Q: What does r2SCAN give for FeB in Cmcm, #63?
A: The density is 6.87 g/cm³, the energy above competing phases is -52 meV/atom, the cohesive energy is 5.69 eV/atom and the states at Fermi level is 0.46 per eV per atom.
When FeB (Pnma) is measured, the density is 6.75 g/cm³.

Task: estimate the r2SCAN result for NbMnGe in P-62m.
Answer: shear modulus 90 GPa and Young's modulus 226 GPa

Task: estimate the r2SCAN result for PON in Pmn2_1, #31.
Answer: net magnetic moment 0.00 μB per atom

Task: estimate the r2SCAN result for Tl3Mg2F7 in I4/mmm.
Answer: volume 18.0 Å³ per atom

Q: What does r²SCAN+rVV10 give for Na3Be2Ge3As in Cmcm, #63?
A: The density is 3.46 g/cm³, the energy above competing phases is 46 meV/atom and the cohesive energy is 3.15 eV/atom.

Task: estimate the PBE result for ZrAg2Zn in Fm-3m, #225.
Answer: calculated band gap 0.00 eV

Task: estimate the r2SCAN result for CeFeGe3 in I4mm, #107.
Answer: volume 18.6 Å³ per atom

Task: estimate the r²SCAN+D4 result for LuAgSe2 in I4_1md, #109.
Answer: density 7.81 g/cm³
Measurements on LuAgSe2 (orthorhombic, AgErSe2 type, P212121) find a density of 7.64 g/cm³ (X-ray density).

Q: What does r²SCAN+U give for CsKFe4O7 in F-43m?
A: The formation energy is -1.66 eV per atom.

Q: What does the RPA on formation and cohesion (on PBEsol's orbitals) give for CrB-type SrSi in Cmcm?
A: The formation energy by the RPA is -0.50 eV per atom and the cohesive energy by the RPA is 3.42 eV per atom.
In the lab, it shows a formation enthalpy of -103.4 kJ/mol, or -0.5358 eV/atom (powder, 298 K, Knudsen effusion mass spectrometry and weight loss).

Task: estimate the r²SCAN+U result for LiMnVO4F in P-1 (element: Li).
Answer: calculated band gap with all the Li removed 0.78 eV

Task: estimate the PBEsol+DMFT at 600 K with U = 7 eV result for Cr3SeCl7 in P3m1 (u: 7.0, double counting: following, kelvin: 600).
Answer: magnetic ions' share of the states at the poorer edge of the gap by DMFT, taken as 0 if there is no gap or a wide band sets it 62 %

Q: What does r²SCANh give for Li4CuAlSe4 in I222?
A: The volume is 18.7 Å³ per atom.

Q: What does r²SCAN+rVV10 give for K6OI2 in Fm-3m, #225?
A: The net magnetic moment is 0.00 μB per atom.

Q: What does HSE06 give for Cs2AuOF in Cmcm, #63?
A: The calculated band gap is 2.55 eV.

Q: What does PBE give for LaWN3 in R-3c, #167 (no spin)?
A: The formation energy is -0.97 eV per atom.

Task: estimate the r²SCANh result for LiCuBeS2 in C2/m, #12.
Answer: net magnetic moment 0.00 μB per atom

Task: estimate the HSE06 result for CsK(ClO4)2 in Pm, #6.
Answer: calculated band gap 7.61 eV

Task: estimate the r²SCAN+rVV10 result for Rb2PdCl4 in I4/mmm, #139.
Answer: formation energy -1.65 eV per atom

Task: estimate the r2SCAN result for LiIrB in P6_3/mmc, #194 (no spin).
Answer: density 8.42 g/cm³, cohesive energy 5.21 eV/atom and states at Fermi level 0.18 per eV per atom

Q: What does HSE06 give for K2LiGaF6 in Fm-3m, #225?
A: The calculated least direct gap is 8.88 eV, the density is 3.48 g/cm³ and the energy above competing phases is -21 meV/atom.

Task: estimate the r²SCAN+U result for BaPbLaFeO6 in P2_1, #4.
Answer: largest atomic moment 3.93 μB, magnetisation 0.00 T and lead of parallel spins over the best other order -60.8 meV per magnetic atom

Q: What does r2SCAN give for YRhTl5 in P4/mmm, #123?
A: The volume is 24.8 Å³ per atom.

Task: estimate the r2SCAN result for CaHg2 in P6/mmm, #191.
Answer: density 9.69 g/cm³, energy above competing phases -36 meV/atom, cohesive energy 1.53 eV/atom and states at Fermi level 0.43 per eV per atom